| compound | symmetry | system | method | remark | result | measured |
|---|---|---|---|---|---|---|
| half-Heusler ZrNiSn | F-43m | +2% biaxial strain in the (001) plane | DFT-LDA | - | theoretical minimum direct band gap 0.798 eV | unstrained ZrNiSn (half-Heusler, F-43m): smallest direct gap 1.0 eV (single crystal, optical reflectivity with Kramers-Kronig analysis) |
| Ni2CuAg | Amm2 | - | DFT (PBE) | - | net spin moment 0.10 μB per atom | - |
| Ta₃VO₁₀ | Amm2, no. 38 | sheared by +4.5% between the [001] and [100] axes | r2SCAN meta-GGA | doubtful | directionally averaged hole effective mass (harmonic mean) 4.092 mₑ | - |
| MgCo₂Sn₂S₂ | C2/m, no. 12 | -3% biaxial strain parallel to (001) | PET-OMat-S (machine-learned potential) | - | atomic volume 17.1 Å³ per atom | - |
| Sc2InAlN4 | C2/m | +0.8% uniaxial strain along [100] | DFT (PBE) | - | strain energy 0.705 meV atom⁻¹; stress along the uniaxial loading direction (positive for tension) 2.700 GPa | - |
| Cd2SbCl | P3m1 | - | DFT (PBE) | without LO-TO splitting | highest phonon wavenumber at q = 0 (without LO–TO splitting) 164 cm⁻¹ | - |
| RbTa₂O₅ | Pmmn, no. 59 | in the RbV₂O₅ lattice | r2SCAN meta-GGA | - | avg. NN distance r_NN 1.970 Å; average distance from the Ta site to its 5 nearest neighbors 1.954 Å | - |
| Ni₂GeNb | Pmmn, no. 59 | - | DFT (PBE) | - | formation energy from the elements -0.32 eV per atom | - |